DFT results

NaRhTl2 (space group Cmcm) / r2SCAN / E_form -0.07 eV/atom
orthorhombic Fe3O4 (space group Cmmm, no. 65) / r2SCAN / mean atomic volume 10.6 A^3/atom; vs observed: Fe3O4 (Fd-3m): volume 10.57 Å³/atom (diffraction)
trigonal LaCmO3 (space group P3m1, no. 156) / r2SCAN / D_calc 9.17 g cm⁻³ / energy above the lowest-energy combination of other phases 5 meV per atom / crystal binding energy relative to isolated atoms 6.83 eV/atom
tetragonal Ni4MnO5 (space group I4/m, no. 87) / r²SCAN+rVV10 / E_form -1.35 eV/atom
tetragonal Li2BeIrO4 (space group P4/nmm, no. 129) / r2SCAN / E_form -1.65 eV/atom
triclinic Hg3Al2Cl8 (space group P-1, no. 2) / r²SCAN+D4 / magnetic moment per atom 0.00 Bohr magnetons per atom
tetragonal ordered CuGa0.5Al0.5S2 (space group P-4m2, no. 115) / r2SCAN / E_form -0.83 eV/atom
triclinic (SF3)(SOF2)(SO3F) (space group P1, no. 1) / r²SCAN+D4 / energy above the lowest-energy combination of other phases 82 meV per atom